[HSE06] zinc-blende GaN in F-43m: computed lowest direct bandgap = 2.856 eV; vs experiment: band gap = 3.3 eV (cubic)
[PET-OMat-S (machine-learned potential)] Sr2TiMnO6 in P4/mmm, at 12 GPa (remark: not the ground state): atomic volume = 11 A^3/atom
[PET-OMAD-S+D3(BJ) (machine-learned potential)] BAs, sheet: in-plane ⟨Y_2D⟩ = 112.4 N/m
[PBEsol] D022 NbAl3 in I4/mmm, +2.25% biaxial strain in the (001) plane, other dimensions held: density of electronic states g(E) within roughly 0.2 eV on either side of the Fermi level = 0.141 states/eV per atom, energy relative to the unstrained structure = 16.44 meV/atom, ⟨σ_∥⟩ (tension positive) = 7.198 GPa
[PET-MAD-S 1.6 (machine-learned potential)] Ag2Cu2Al in R3m, +1.2% uniaxial strain along [0001]: atomic volume = 15 A^3/atom
[PBE0] niobium iron antimonide half-Heusler: computed band gap = 2.0 eV; vs experiment: band gap = 0.41 eV (room-temperature FTIR reflectance)
[PBE+D3(BJ)] MnSnH3 in No. 63: density of electronic states g(E) within roughly 0.2 eV on either side of the Fermi level = 0.248 states/eV per atom
[SevenNet-0 (machine-learned potential)] monoclinic Nb6C5 in No. 12: atomic volume = 12 A^3/atom; vs experiment: volume = 12.00 Å³/atom (diffraction)